With r2SCAN, we obtain for potassium strontium copper fluoride (KSrCuF6) (space group P312) a mean atomic volume of 16 Å³ per atom.

With r2SCAN, we obtain for the Nb-Ru compound Nb3Ru2 (space group P4/mmm) a mean atomic volume of 16 Å³ per atom.

Calculations on Cs2KCuF6 (space group Fm-3m) with r2SCAN yield a mean atomic volume of 18 Å³ per atom.

Calculations on potassium copper zirconium chloride (KCuZrCl6) (space group P-31c) with r2SCAN+rVV10 yield a mean atomic volume of 27 Å³ per atom.

With r2SCAN, we obtain for sodium scandium vanadium selenide (Na4Sc3VSe8) (space group R-3m) a mean atomic volume of 22 Å³ per atom.

Calculations on copper platinum chloride (CuPtCl5) (space group C2/c) with r2SCAN+rVV10 yield a mean atomic volume of 23 Å³ per atom.

Calculations on HfZrCu (space group Cmcm) with r2SCAN yield a mean atomic volume of 19 Å³ per atom.

With r2SCAN+rVV10, we obtain for sodium cadmium aluminum chloride (NaCdAlCl6) (space group P312) a mean atomic volume of 23 Å³ per atom.

With r2SCAN+rVV10, we obtain for Bi(HSeO3)(SeO3) (space group Cmc21) a mean atomic volume of 16 Å³ per atom.

With r2SCAN, we obtain for the Mg-Hf compound Mg4Hf (space group I4/mmm) a mean atomic volume of 22 Å³ per atom.

With r2SCAN, we obtain for NpO8Pb2Te (space group P2_1/c) a mean atomic volume of 15 Å³ per atom.

With r2SCAN, we obtain for the Sr-La-Sn compound SrLa5Sn3 (space group P6_3/mcm) a mean atomic volume of 33 Å³ per atom.

With r2SCAN+U, we obtain for Nb9WO25 (space group P4/n) a mean atomic volume of 14 Å³ per atom.

Calculations on the La-Ag-Sn compound La2AgSn2 (space group P4/mbm) with r2SCAN yield a mean atomic volume of 29 Å³ per atom.

With r2SCAN, we obtain for the La-Ru-In compound La4Ru2In5 (space group P2/m) a mean atomic volume of 27 Å³ per atom.

With r2SCAN+U+rVV10, we obtain for Cl2I2K2Mn (space group C2/m) a mean atomic volume of 33 Å³ per atom.

With r2SCAN+rVV10, we obtain for Rb2MnZrS4 (space group Fddd) a mean atomic volume of 30 Å³ per atom.

With r2SCAN+rVV10, we obtain for Cl8Cs5IS4U2 (space group Immm) a mean atomic volume of 34 Å³ per atom.

With r2SCAN, we obtain for the Ti-Co-In compound Ti4Co5In (space group P4/mmm) a mean atomic volume of 14 Å³ per atom.

With r2SCAN, we obtain for iridium vanadium telluride (IrV2Te6) (space group C2/m) a mean atomic volume of 25 Å³ per atom.

With r2SCAN+U+rVV10, we obtain for W2O2Te3Se4Cl8 (space group Cc) a mean atomic volume of 26 Å³ per atom. Experiment gives it a volume of 25.97 Å³/atom (diffraction).

With r2SCAN, we obtain for La2RuAg (space group Fm-3m) a mean atomic volume of 25 Å³ per atom.

Calculations on the Mg-Cu-Au compound Mg6CuAu5 (space group Cmmm) with r2SCAN yield a mean atomic volume of 17 Å³ per atom.

Calculations on the Rh-Pt compound RhPt3 (space group I4/mmm) with r2SCAN yield a mean atomic volume of 15 Å³ per atom.

With r2SCAN, we obtain for the Y-Sc-Sn compound YScSn2 (space group Pmc2_1) a mean atomic volume of 26 Å³ per atom.

Calculations on the Eu-Hg compound EuHg3 (space group P6_3/mmc) with r2SCAN yield a mean atomic volume of 26 Å³ per atom.

Calculations on B6F2Li2O9 (space group Cc) with r2SCAN yield a mean atomic volume of 10 Å³ per atom.

With r2SCAN, we obtain for potassium cobalt sulfide (KCo2S2) (space group I4/mmm) a mean atomic volume of 18 Å³ per atom.

Calculations on NiPd3 (space group I4/mmm) with r2SCAN yield a mean atomic volume of 14 Å³ per atom.

Calculations on Rb2Pa(BO3)2 (space group R-3m) with r2SCAN yield a mean atomic volume of 15 Å³ per atom.

With r2SCAN+rVV10, we obtain for magnesium indium sulfide (space group I-42m) a mean atomic volume of 25 Å³ per atom. In the lab, MgIn2S4 (Fd-3m) shows a volume of 21.80 Å³/atom (diffraction).

Calculations on the Ca-Ag-Au compound Ca2Ag2Au15 (space group R-3m) with r2SCAN yield a mean atomic volume of 20 Å³ per atom.